## tetragonal zirconium dioxide (ZrO₂) (No. 137), applied [001]–[100] shear of +3%
PET-OMat-S (machine-learned potential) results
remark: without LO-TO splitting
top zone-centre optical mode: 623 cm-1
measured: unstrained ZrO2 (tetragonal, P42/nmc): highest zone-centre phonon = 648 cm⁻¹ (powder, Raman spectroscopy)